Simulation summary

| formula | symmetry | system | lab value | theory | result |
|---|---|---|---|---|---|
| orthorhombic Ir2NiHf | #63 | - | - | DFT (r2SCAN) | theoretical Eg 0.00 eV |
| monoclinic CrSr2SbO6 | #12 | - | - | r2SCAN+rVV10 | volume per atom 12.1 Å³/atom |
| orthorhombic U2O2Cl5 | #63 | - | U2O2Cl5 (phase not stated): formation enthalpy -2197.4 kJ/mol (single crystal, 298.15 K, solution calorimetry) | DFT (r2SCAN) | ΔEf -2.59 eV/atom |
| triclinic V2Cu4O9 | #1 | - | - | DFT (r2SCAN) | ΔEf -1.50 eV/atom |
| Na4TiS4 | P42/nmc | no spin | - | r2SCAN+rVV10 | ρ 2.20 g cm⁻³; cohesive energy (E_coh) 3.86 eV/atom |
| Cs2ThF6 | C2/m | - | - | DFT (PBEsol) | net magnetization 0.00 Bohr magnetons per atom |
| cubic GaLa3Br3 | #221 | - | - | DFT (PBE) | ΔEf -1.41 eV/atom |
| Be(OH)2 | P212121 | - | density 1.92 g/cm³ (behoite (β)), cohesive energy 4.4924 eV per atom (single crystal, atomization enthalpy at 298.15 K) | r2SCAN+rVV10 | ρ 2.00 g cm⁻³; signed distance to the hull of all other phases (positive above) -8 meV per atom; cohesive energy (E_coh) 4.71 eV/atom |
| monoclinic BeSbF5 | #14 | - | - | r2SCAN+rVV10 | ρ 3.89 g cm⁻³; signed distance to the hull of all other phases (positive above) 32 meV per atom; cohesive energy (E_coh) 4.50 eV/atom |
| Li3MnFe2F12 | I41md | - | - | r2SCAN+U | ρ 3.54 g cm⁻³; signed distance to the hull of all other phases (positive above) 11 meV per atom |
| rhombohedral KSiBO4 | #146 | - | - | DFT (r2SCAN) | net magnetization 0.00 Bohr magnetons per atom |
| rhombohedral indium sesquiselenide (In2Se3) | #160 | - | volume 27.25 Å³/atom (diffraction) | r2SCAN+rVV10 | volume per atom 27.3 Å³/atom |
| hexagonal Ti3Zr2SiSb3 | #193 | - | - | r2SCAN+rVV10 | volume per atom 19.0 Å³/atom |
| rhombohedral vanadium trifluoride (VF3) | #167 | - | density 3360 kg/m³ (rhombohedral) | r2SCAN+U | ρ 3.56 g cm⁻³ |
| tetragonal MnOF | #92 | element: Mn | - | PBEsol+U+V (U and V by linear response) | highest PBEsol+U+V on-site magnetic moment 3.44 Bohr magnetons |
| tetragonal MnLiSe2 | #122 | - | - | DFT (r2SCAN) | volume per atom 23.8 Å³/atom |